DFT-r2SCAN run on Zn2In(BO3)Br2 (R32) finished: formation energy = -1.63 eV/atom
r²SCAN+rVV10 run on RuSb2Te (P21/c) finished: formation energy = -0.31 eV/atom
DFT-r2SCAN run on RhIr3Al4 (P4/mmm) finished: formation energy = -1.07 eV/atom
r²SCAN+rVV10 run on wurtzite AlSb (P63mc) finished: formation energy = -0.23 eV/atom; vs experimental value: AlSb (F-43m): formation enthalpy = -50.4 kJ/mol (298 K, tabulated standard enthalpy)
DFT-r2SCAN run on Hg3SnF6 (C2/m) finished: formation energy = -1.94 eV/atom
r²SCAN+rVV10 run on NaAuTe2 (P2_1/c) finished: formation energy = -0.35 eV/atom
r²SCAN+rVV10 run on Li3AgTe2 (P-4m2) finished: formation energy = -0.89 eV/atom
DFT-r2SCAN run on Nb2WHTe6 (Cm) finished: formation energy = -0.40 eV/atom